We ran PBE on Na2TaNbO6 in Fm-3m and found that its Poisson's ratio ν$_{H}$ in the Hill approximation is 0.260, its longitudinal wave velocity of the polycrystalline aggregate is 7.773 km s⁻¹, its transverse wave speed c$_{T}$ in a polycrystalline solid is 4.428 km s⁻¹ and its Debye temperature derived from elastic moduli is 630.0 K. We ran rigid-ion Morse (force field) on MgZnSc$_{4}$O$_{8}$ in F$\bar{4}$3m, cubic and found that its Poisson's ratio ν$_{H}$ in the Hill approximation is 0.305, its longitudinal wave velocity of the polycrystalline aggregate is 8.109 km s⁻¹, its transverse wave speed c$_{T}$ in a polycrystalline solid is 4.291 km s⁻¹ and its Debye temperature derived from elastic moduli is 625.0 K. We ran r2SCAN on normal spinel magnesium indium oxide and found that its Poisson's ratio ν$_{H}$ in the Hill approximation is 0.308, its longitudinal wave velocity of the polycrystalline aggregate is 6.303 km s⁻¹, its transverse wave speed c$_{T}$ in a polycrystalline solid is 3.320 km s⁻¹ and its Debye temperature derived from elastic moduli is 472.7 K. When B2 NiAl in Pm-3m is calculated with PBEsol, the Poisson's ratio ν$_{H}$ in the Hill approximation is 0.307, the longitudinal wave velocity of the polycrystalline aggregate is 6.740 km s⁻¹, the transverse wave speed c$_{T}$ in a polycrystalline solid is 3.553 km s⁻¹ and the Debye temperature derived from elastic moduli is 520.7 K. Measurements on NiAl (Pm-3m) find a Poisson's ratio of 0.318 (ultrasonic pulse-echo). We ran r2SCAN on CsCl-type rhodium aluminide and found that its Poisson's ratio ν$_{H}$ in the Hill approximation is 0.280, its longitudinal wave velocity of the polycrystalline aggregate is 6.659 km s⁻¹, its transverse wave speed c$_{T}$ in a polycrystalline solid is 3.682 km s⁻¹ and its Debye temperature derived from elastic moduli is 516.8 K. When indium phosphide (InP) is calculated with LDA, the Poisson's ratio ν$_{H}$ in the Hill approximation is 0.293, the longitudinal wave velocity of the polycrystalline aggregate is 4.890 km s⁻¹, the transverse wave speed c$_{T}$ in a polycrystalline solid is 2.643 km s⁻¹ and the Debye temperature derived from elastic moduli is 300.8 K. Experimentally, InP (F-43m) has a Poisson's ratio of 0.36, a longitudinal speed of sound of 5.13 km/s (zincblende, 300 K), a transverse speed of sound of 3.103 km/s (zincblende, 300 K, one of two shear modes) and a Debye temperature of 321 K (zincblende, 0 K). We ran PBEsol on A15 Mo3Al in Pm-3n and found that its Poisson's ratio ν$_{H}$ in the Hill approximation is 0.270, its longitudinal wave velocity of the polycrystalline aggregate is 6.876 km s⁻¹, its transverse wave speed c$_{T}$ in a polycrystalline solid is 3.857 km s⁻¹ and its Debye temperature derived from elastic moduli is 519.3 K. We ran r2SCAN on SnSi7C8 in F-43m and found that its Poisson's ratio ν$_{H}$ in the Hill approximation is 0.174, its H$_{V}$ (empirical estimate) is 26.65 GPa, its longitudinal wave velocity of the polycrystalline aggregate is 10.73 km s⁻¹, its transverse wave speed c$_{T}$ in a polycrystalline solid is 6.739 km s⁻¹ and its Debye temperature derived from elastic moduli is 993.6 K. We ran PET-OMat-S (machine-learned potential) on Sn$_{3}$SiC$_{4}$ in P$\bar{4}$3m, cubic and found that its Poisson's ratio ν$_{H}$ in the Hill approximation is 0.214, its H$_{V}$ (empirical estimate) is 15.15 GPa, its longitudinal wave velocity of the polycrystalline aggregate is 6.729 km s⁻¹, its transverse wave speed c$_{T}$ in a polycrystalline solid is 4.056 km s⁻¹ and its Debye temperature derived from elastic moduli is 545.0 K. We ran PBE on barium-I and found that its Poisson's ratio ν$_{H}$ in the Hill approximation is 0.237. In the lab, it shows a Poisson's ratio of 0.28 (bcc, polycrystal, derived from measured elastic moduli). When rock-salt hafnium nitride is calculated with r2SCAN, the Poisson's ratio ν$_{H}$ in the Hill approximation is 0.255, the longitudinal wave velocity of the polycrystalline aggregate is 6.117 km s⁻¹, the transverse wave speed c$_{T}$ in a polycrystalline solid is 3.510 km s⁻¹ and the Debye temperature derived from elastic moduli is 514.6 K. Experiment gives it a Poisson's ratio of 0.25 (cubic) and a Debye temperature of 291 K (NaCl type, 298 K, diffraction, X-ray Debye-Waller factors). When rock-salt tin monophosphide is calculated with PBE, the Poisson's ratio ν$_{H}$ in the Hill approximation is 0.282, the longitudinal wave velocity of the polycrystalline aggregate is 4.696 km s⁻¹, the transverse wave speed c$_{T}$ in a polycrystalline solid is 2.589 km s⁻¹ and the Debye temperature derived from elastic moduli is 307.2 K. We ran PW91 on fcc Ir in Fm-3m and found that its Poisson's ratio ν$_{H}$ in the Hill approximation is 0.248, its longitudinal wave velocity of the polycrystalline aggregate is 5.291 km s⁻¹, its transverse wave speed c$_{T}$ in a polycrystalline solid is 3.064 km s⁻¹ and its Debye temperature derived from elastic moduli is 414.5 K. As measured, it has a Poisson's ratio of 0.262 (fcc, 298 K, annealed), a longitudinal speed of sound of 5.32 km/s (polycrystal), a transverse speed of sound of 3050 m/s, or 3.05 km/s (fcc) and a Debye temperature of 420 K (calorimetric, limit T to 0 K). We ran PBE on FeCoB$_{2}$ in Amm2, orthorhombic and found that its Poisson's ratio ν$_{H}$ in the Hill approximation is 0.291, its longitudinal wave velocity of the polycrystalline aggregate is 8.297 km s⁻¹, its transverse wave speed c$_{T}$ in a polycrystalline solid is 4.504 km s⁻¹ and its Debye temperature derived from elastic moduli is 752.1 K. When Ni2CuTe4 in Fd-3m is calculated with MACE-MPA-0 (machine-learned potential), the Poisson's ratio ν$_{H}$ in the Hill approximation is 0.349, the longitudinal wave velocity of the polycrystalline aggregate is 3.608 km s⁻¹, the transverse wave speed c$_{T}$ in a polycrystalline solid is 1.738 km s⁻¹ and the Debye temperature derived from elastic moduli is 204.9 K. When scandium (Sc) in Fm$\bar{3}$m, cubic is calculated with LDA, the Poisson's ratio ν$_{H}$ in the Hill approximation is 0.297, the longitudinal wave velocity of the polycrystalline aggregate is 5.362 km s⁻¹, the transverse wave speed c$_{T}$ in a polycrystalline solid is 2.883 km s⁻¹ and the Debye temperature derived from elastic moduli is 340.2 K. In the lab, Sc (P63/mmc) shows a longitudinal speed of sound of 5.57 km/s (polycrystal, transducer transit time), a transverse speed of sound of 3.07 km/s and a Debye temperature of 345.3 K. In the lab, Sc (α, P63/mmc) shows a Poisson's ratio of 0.279.